Yb3SnO (Pm-3m); SevenNet-l3i5 (machine-learned potential); compression modulus 67 GPa
2H-tungsten(IV) selenide; LDA+SOC; compression modulus 54 GPa [expt.: bulk modulus = 72 GPa]
Be3Cd4SeTe6 (Cm); PET-MAD-S 1.6 (machine-learned potential); compression modulus 45 GPa
hexagonal Na3P (P63/mmc); DFT (LDA); compression modulus 30 GPa [expt.: bulk modulus = 26.5 GPa (hexagonal Na3As-type, powder, 300 K, XRD pressure-volume data)]
W2CoSi (F-43m); PET-OMat-S (machine-learned potential); compression modulus 243 GPa
SnCSi6 (R3m); MACE-MPA-0 (machine-learned potential); compression modulus 74 GPa
RuAsSb (Pmn2_1); DFT (PBEsol); compression modulus 148 GPa
HfTaO4 (P21/c); SevenNet-0 (machine-learned potential); compression modulus 201 GPa
K2Ag2SeTe (P4mm); PBE+D3; compression modulus 25 GPa
palladium ditelluride (Pa-3); DFT (LDA); compression modulus 101 GPa [expt.: PdTe2 (trigonal CdI2 type, P-3m1): bulk modulus = 102 GPa (high-pressure X-ray diffraction)]
TiSiO4 (F-43m); MACE-MPA-0+D3(BJ) (machine-learned potential); compression modulus 106 GPa
zinc tin trioxide (R-3), same cell size and shape as ZnGeO3; PET-MAD-S 1.6 (machine-learned potential); compression modulus 318 GPa
InAl2Sb3 (P3m1); PET-MAD-S 1.6 (machine-learned potential); compression modulus 48 GPa
HfNbO4 (P21/c); MACE-MPA-0 (machine-learned potential); compression modulus 206 GPa
ordered CdSe0.5Te0.5 (P-4m2); PET-OMat-S (machine-learned potential); compression modulus 40 GPa
SrMgFeH6 (F-43m); DFT (PBEsol); compression modulus 64 GPa
ScCu2AlO4 (P-3m1); SevenNet-l3i5+D3(BJ) (machine-learned potential); compression modulus 156 GPa
Hf2ZrSSe5 (P3m1); PBE+D3(BJ); compression modulus 37 GPa
ordered Mg0.5Zn0.5Se (R3m); PET-MAD-S 1.6 (machine-learned potential); compression modulus 53 GPa
Li3Ag (Fm-3m); PET-MAD-S 1.6 (machine-learned potential); compression modulus 26 GPa
magnesium germanium nitride (P3m1), same cell size and shape as MgSiN2; SevenNet-l3i5 (machine-learned potential); compression modulus 192 GPa
In2AlSb3 (P3m1); PET-OMAD-S (machine-learned potential); compression modulus 46 GPa
dipalladium silicide (I4/mmm); MACE-MPA-0 (machine-learned potential) (remark: doubtful); compression modulus 137 GPa
MoTi7N8 (P2/m); GFN1-xTB (tight binding); compression modulus 193 GPa
ordered In0.25Ga0.75Te (P3m1); PBE+D3(BJ); compression modulus 26 GPa
wurtzite aluminium antimonide; PET-OMat-S (machine-learned potential); compression modulus 47 GPa [expt.: AlSb (zincblende, F-43m): bulk modulus = 58 GPa]
ordered Hg0.5Zn0.5Se (P3m1); DFT (LDA); compression modulus 62 GPa
BaTaO3 (Pm-3m); SevenNet-l3i5 (machine-learned potential); compression modulus 183 GPa
TiRuIrAl (P4mm); DFT (PBE); compression modulus 220 GPa
Si3GeSn2 (Imm2); GFN1-xTB (tight binding); compression modulus 73 GPa
rocksalt stannous telluride (Fm-3m); PET-OMAD-S (machine-learned potential); compression modulus 44 GPa [expt.: bulk modulus = 43.5 GPa (cubic, 300 K)]
NiReS4 (P2/m); PET-OMat-S (machine-learned potential) (remark: doubtful: it relaxed to a cell whose proportions differ from the given one's by over 8%); compression modulus 122 GPa